DFT results

SnSi3 (space group R3m) was studied in WC (remark: doubtful: the gap is so narrow that the bands may be crossed or inverted), where its calculated minimum vertical band gap equals 0.330 eV. Within PBEsol, chalcopyrite Ga₀.₅Al₀.₅N is found to have a volume of 11 Å³ per atom. Within PBE, CuY (space group Pm-3m) is found to have a bulk modulus B of 70 GPa. When CuY (Pm-3m) is measured, the bulk modulus is 70.1 GPa (single crystal, from measured single-crystal elastic constants). Within PBEsol, antifluorite Rb₂S (space group Fm-3m, cubic) (remark: without LO-TO splitting) is found to have a highest Γ-point phonon frequency of 145 cm-1. rock-salt LaSe (+1.5% biaxial (001) strain at constant perpendicular cell length) was studied in r2SCAN, where its basal-plane ρλ equals 12.41 10⁻¹⁶ Ω m² and its ρ_0 × λ (∥ c) equals 11.50 10⁻¹⁶ Ω m². KSnAs (space group P6₃mc, hexagonal) was studied in PET-OMAD-S (machine-learned potential), where its stiffness matrix element C44 equals 16.08 GPa, its isotropic Poisson ratio (VRH) equals 0.258, its polycrystalline P-wave velocity equals 3.352 km/s, its transverse elastic wave velocity in the polycrystal equals 1.914 km/s and its elastic Debye temperature θ_D equals 202.1 K. Within r2SCAN, ZrTiC (space group R3m) is found to have an enthalpy of formation of -0.7 eV atom⁻¹. Hf₂Ge (space group I4/mcm, tetragonal) (under an applied pressure of 6 GPa) was studied in PW91, where its calculated band-gap energy equals 0.0 eV. When Hf2Ge (I4/mcm) at ambient pressure is measured, the band gap is 0 eV (metallic, no gap). Within r2SCAN, V (space group Im-3m, cubic) (uniaxial strain ε = +0.5% along [001]) (remark: doubtful) is found to have a basal-plane resistivity due to electron-phonon scattering at 300 K of 29.89 uOhm cm, a c-axis ρ_e-ph at 300 K of 30.08 uOhm cm, an electron-phonon interaction constant lambda of 1.836 and a 300 K electron mean free path of 1.357 nm. In experiments on unstrained V (Im-3m), the electron–phonon coupling constant is 0.6 (empirical, from tunnelling or Tc measurements). In experiments on unstrained V (bcc, Im-3m), the resistivity is 20.1 μΩ cm (300 K, recommended, pure, corrected for thermal expansion) and the resistivity is 19 μΩ cm. Within SevenNet-0 (machine-learned potential), AgCuIn₂ (space group P3m1, trigonal) is found to have an enthalpy of formation of 0.1 eV atom⁻¹. fluorite-type NbH2 (space group Fm-3m) (-1.2% uniaxial strain along [001]) was studied in PBEsol, where its D_calc equals 6.864 g/cm³, its mean NN distance equals 1.954 Å, its minimum first-shell distance around Nb equals 1.954 Å, its distance from niobium to the furthest atom in its first coordination sphere equals 1.954 Å and its average Poisson strain equals 0.403 %. Lu₃PbC (space group Pm-3m, cubic) was studied in PBEsol (remark: without LO-TO splitting), where its highest Γ-point phonon frequency equals 453 cm-1. HfVNbN₃ (space group I4mm, tetragonal) was studied in PET-MAD-S 1.6 (machine-learned potential), where its stiffness matrix element C44 equals 76.22 GPa, its isotropic Poisson ratio (VRH) equals 0.297, its polycrystalline P-wave velocity equals 6.578 km/s, its transverse elastic wave velocity in the polycrystal equals 3.532 km/s and its elastic Debye temperature θ_D equals 534.4 K. Within PBEsol, ZrSiC2 (space group P3m1) is found to have a calculated band-gap energy of 0.8 eV. Within PBEsol, AlBN₂ (space group R3m, rhombohedral) (biaxial ε_∥ = -1.6%, (0001) plane) is found to have a calculated minimum vertical band gap of 3.729 eV. ordered In₀.₅Al₀.₅P (space group P3m1, trigonal) (biaxial ε_∥ = -0.8%, (0001) plane) was studied in GW (G0W0@PBE), where its calculated minimum vertical band gap equals 2.360 eV. In experiments on In0.5Al0.5P (alloy, F-43m), the smallest direct gap is 2.61 eV (film, 6e+17 carriers per cm³, p-type cladding layer in laser structure, photoreflectance).